Calculated properties

hybrid DFT (HSE06) gives TlInP₂S₆ (P-31c) a calculated band gap of 1.72 eV. r2SCAN+U+rVV10 predicts that Fr₇Fe₂Cl₁₁ (francium iron chloride) (C2/m) has a largest atomic moment of 3.55 μB, a magnetisation of 0.00 T and a lead of parallel spins over the best other order of -3.3 meV per magnetic atom. r2SCAN+U predicts that cobalt metavanadate (I4/mmm) has a calculated least direct gap of 2.45 eV. DFT (r2SCAN) gives SmHS₂ (P2₁/m) a volume of 20.3 Å³/atom. PBE force theorem gives Heusler Co₂TiSi (transition: Curie) a Curie-Weiss temperature by the force theorem of 571 K, a magnon bandwidth by the force theorem of 658 meV and a spin-wave stiffness by the force theorem of 393 meV Å². r2SCAN+rVV10 predicts that BaAg₂Hg₂O₄ (barium silver mercury oxide) (P4/nbm) has a net magnetic moment of 0.00 μB/atom. DFT (r2SCAN) gives KCmPd₆ (Fm-3m) a bulk modulus of 108 GPa. r2SCAN+rVV10 predicts that Mn2TiO6 (P1) has a volume of 10.0 Å³/atom. DFT (r2SCAN) predicts that V2SbI (P-6m2) has a volume of 24.1 Å³/atom. hybrid DFT (HSE06) gives Cu₂Ti₃O₇ (copper titanium oxide) (C2/m) a formation energy of -2.47 eV/atom. r2SCAN+rVV10 gives YTiS₃ (yttrium titanium sulfide) (Pnma) a largest atomic moment of 0.74 μB, a magnetisation of 0.12 T, a size of the spin polarisation at Fermi level of 100 % and a lead of parallel spins over the best other order of 12 meV per magnetic atom. r2SCAN+rVV10 gives Nb₄SiTe₂S₂ (I4/mmm) a density of 6.54 g/cm³, an energy above competing phases of 30 meV/atom, a cohesive energy of 5.71 eV/atom and a states at Fermi level of 0.45 per eV per atom. DFT (r2SCAN) gives LiIrB (lithium iridium boride) (Fddd) (ISPIN = 1) a density of 9.49 g/cm³, a cohesive energy of 5.54 eV/atom and a states at Fermi level of 0.09 per eV per atom. hybrid DFT (HSE06) predicts that elpasolite cesium sodium indium chloride has a calculated least direct gap of 4.57 eV. Experimentally, it has an optical gap of 4.9 eV (powder, UV-vis absorption). r2SCAN+rVV10 gives antimony(III) fluoride (R-3) a formation energy of -2.47 eV/atom. When SbF3 (orthorhombic, Ama2) is measured, the formation enthalpy is -915.5 kJ/mol (298 K). r2SCAN+rVV10 gives Rb₃OBr (Pm-3m) a volume of 31.9 Å³/atom.